First-principles data

[LDA] Hf5C2N3 in I4/mmm, under uniaxial strain of +2.4% in the [001] direction, other dimensions fixed: density of states within about 0.2 eV of the Fermi level = 0.241 states/eV per atom
[PBEsol] Li2PtCd in F-43m: density of states within about 0.2 eV of the Fermi level = 0.306 states/eV per atom, mean Fermi velocity = 7.924 10⁵ m/s, shear modulus (Hill average) = 15.56 GPa, Young's modulus (Hill average) = 43.68 GPa, elastic constant C11 = 78.63 GPa, elastic constant C12 = 73.66 GPa
[PBE] In3NSb2 in P3m1: density of states within about 0.2 eV of the Fermi level = 0.246 states/eV per atom
[PBE] Pb2HgSe2Te in Immm (remark: doubtful): density of states within about 0.2 eV of the Fermi level = 0.278 states/eV per atom
[MS2] TaMoTe4, isolated sheet: density of states within about 0.2 eV of the Fermi level = 0.669 states/eV per atom
[PBEsol] Ru2FeSn in Fm-3m, +2.4% biaxial (001) strain at constant perpendicular cell length: density of states within about 0.2 eV of the Fermi level = 0.674 states/eV per atom, mean Fermi velocity = 3.339 10⁵ m/s, spin polarisation near the Fermi level = 54.15 %, largest spin moment on one atom = 3.114 μB, energy relative to the unstrained cell = 23.48 meV/atom, mean in-plane stress, positive in tension = 10.51 GPa; vs experimental value: Ru2FeSn (Fm-3m): ordered moment 3.16 μB (for Fe, at 15 K, by neutron diffraction, on a powder)
[PW91] PtAgCu2 in P2: density of states within about 0.2 eV of the Fermi level = 0.366 states/eV per atom
[PBE] NiFe in Pm-3m: density of states within about 0.2 eV of the Fermi level = 1.576 states/eV per atom, mean Fermi velocity = 2.450 10⁵ m/s, spin polarisation near the Fermi level = -81.58 %, largest spin moment on one atom = 2.790 μB, energy relative to the CuPt type structure = 78.98 meV/atom; vs experimental value: Fe0.5Ni0.5 (alloy, Fm-3m): ordered moment 2.6 μB (for Fe, neutron diffraction and magnetometry)